Crystal; Symmetry; Functional; E above hull [meV atom⁻¹]; Cohesive energy (E_coh) [eV/atom]; Crystal density [g/cm³]; Formation energy with SOC [eV/atom]; lab value
Bi₂O₂Se; C2/c; r2SCAN+rVV10; 127; 3.69; 8.93; -0.830; Bi2O2Se (I4/mmm): formation enthalpy = -438 kJ/mol (give or take 0.035, at 298 K, from decomposition pressures)
Sb₂Te₅; C2/m; r2SCAN+rVV10; 109; 2.57; 5.34; 0.023; -